DFT results

## HfAsSe (#71)
r2SCAN+rVV10 results
mean atomic volume: 19.9 Å³/atom

## CoGa8Sn7F40 (C2)
DFT (r2SCAN) results
mean atomic volume: 14.2 Å³/atom

## TlNiS (#88)
r2SCAN+rVV10 results
mean atomic volume: 19.4 Å³/atom

## KV4O8 (I4/m)
DFT (r2SCAN) results
mean atomic volume: 11.1 Å³/atom
observed: volume = 11.13 Å³/atom (diffraction)

## Mg2Au (Pnma)
DFT (r2SCAN) results
mean atomic volume: 18.9 Å³/atom
observed: volume = 19.01 Å³/atom (diffraction)

## potassium tritelluride (K$_{2}$Te$_{3}$) (#62)
r2SCAN+rVV10 results
mean atomic volume: 36.8 Å³/atom
observed: volume = 38.32 Å³/atom (diffraction)

## Hf$_{2}$AlN MAX phase
DFT-PBEsol results
mean atomic volume: 15.4 Å³/atom

## Mo$_{3}$I$_{8}$ (#14)
r2SCAN+rVV10 results
mean atomic volume: 35.3 Å³/atom

## Y3P2Se (P-3m1)
r2SCAN+rVV10 results
mean atomic volume: 23.1 Å³/atom

## SrMg (Pm-3m), no spin
DFT (r2SCAN) results
mean atomic volume: 37.0 Å³/atom

## wurtzite-stannite copper zinc germanium sulfide
r2SCAN+rVV10 results
mean atomic volume: 18.3 Å³/atom

## Bi$_{2}$SeS$_{2}$ (#166)
HSE06+D3 results
mean atomic volume: 25.8 Å³/atom

## YMg$_{2}$Au$_{3}$ (#164)
DFT (r2SCAN) results
mean atomic volume: 19.7 Å³/atom

## sodium niobate (NaNbO$_{3}$) (#161)
DFT (r2SCAN) results
mean atomic volume: 11.9 Å³/atom
observed: volume = 11.93 Å³/atom (84 K, diffraction)

## CaIr$_{2}$O$_{6}$ (#162)
DFT (r2SCAN) results
mean atomic volume: 12.9 Å³/atom

## U3Ni4Si4 (Immm)
DFT (r2SCAN) results
mean atomic volume: 16.6 Å³/atom

## Sc$_{3}$In$_{5}$O$_{12}$ (#230)
DFT (r2SCAN) results
mean atomic volume: 12.7 Å³/atom

## Na$_{2}$CoGeO$_{4}$ (#31)
r2SCAN+U results
mean atomic volume: 13.3 Å³/atom
observed: Na2CoGeO4 (Pc): volume = 13.38 Å³/atom (diffraction)

## VMo5B4 (P4/m)
DFT (r2SCAN) results
mean atomic volume: 11.1 Å³/atom

## Ho2O2S (P-3m1)
DFT (r2SCAN) results
mean atomic volume: 16.0 Å³/atom

## Cu$_{2}$CdTiSeS$_{3}$ (#8)
DFT (r2SCAN) results
mean atomic volume: 20.8 Å³/atom

## Cu2SiS3 (Cmc21)
hybrid DFT (HSE06) results
mean atomic volume: 17.9 Å³/atom

## calcium titanate (CaTiO$_{3}$) (#194)
DFT (r2SCAN) results
mean atomic volume: 11.8 Å³/atom
observed: CaTiO3 (Pnma): volume = 11.18 Å³/atom (diffraction)

## Sc$_{2}$Hf$_{2}$N$_{3}$ (#12)
DFT (r2SCAN) results
mean atomic volume: 13.2 Å³/atom

## Sm$_{5}$Ga$_{2}$Te$_{2}$ (#64)
DFT (r2SCAN) results
mean atomic volume: 28.3 Å³/atom

## CaTb2Se4 (P2/m)
r2SCAN+rVV10 results
mean atomic volume: 28.1 Å³/atom

## Ti$_{4}$ON$_{3}$ (#221)
DFT (r2SCAN) results
mean atomic volume: 9.5 Å³/atom

## Ti$_{5}$Sn$_{3}$ (#62), treated as non-magnetic
r2SCAN+rVV10 results
mean atomic volume: 18.9 Å³/atom
observed: Ti5Sn3 (P63/mcm): volume = 19.13 Å³/atom (diffraction)

## ordered ZnSe$_{0.25}$S$_{0.75}$ (#215)
DFT (r2SCAN) results
mean atomic volume: 20.3 Å³/atom

## Y$_{2}$GaP (#63)
DFT (r2SCAN) results
mean atomic volume: 23.6 Å³/atom

## Mo$_{5}$As$_{4}$ (#87)
DFT (r2SCAN) results
mean atomic volume: 16.9 Å³/atom

## Ti$_{2}$TlC MAX phase
DFT (r2SCAN) results
mean atomic volume: 15.3 Å³/atom